According to r2SCAN+rVV10, Mo2SSe3 in P-3m1 (P-3m1 order with 5% unlike pairs) has a volume of 20.0 Å³ per atom.

According to MACE-MPA-0 (machine-learned potential), Ni2PdPtSi4 in No. 6 (biaxial ε∥ = -2%, (001) plane) has a volume of 13.4 Å³ per atom.

Experiment gives Ag2KPS4 (I-42m) a volume of 22.56 Å³/atom (diffraction). At the PBEsol+D3 level, Ag2KPS4 in No. 121 shows a volume of 21.1 Å³ per atom.

At the PET-MAD-S 1.6 (machine-learned potential) level, GeSnTe2 in No. 160 shows a volume of 30.4 Å³ per atom.

According to MACE-MPA-0 (machine-learned potential), NbO6Ti2 in No. 164 has a volume of 10.0 Å³ per atom.

As measured, K2TiCl6 (Fm-3m) has a volume of 26.08 Å³/atom (diffraction). At the LDA level, potassium hexachlorotitanate(IV) in No. 225 shows a volume of 23.2 Å³ per atom.

At the PET-OMAD-S (machine-learned potential) level, wurtzite SiGe in P63mc shows a volume of 21.2 Å³ per atom.

At the PBEsol level, Cl6K3Sc in No. 225 shows a volume of 30.5 Å³ per atom.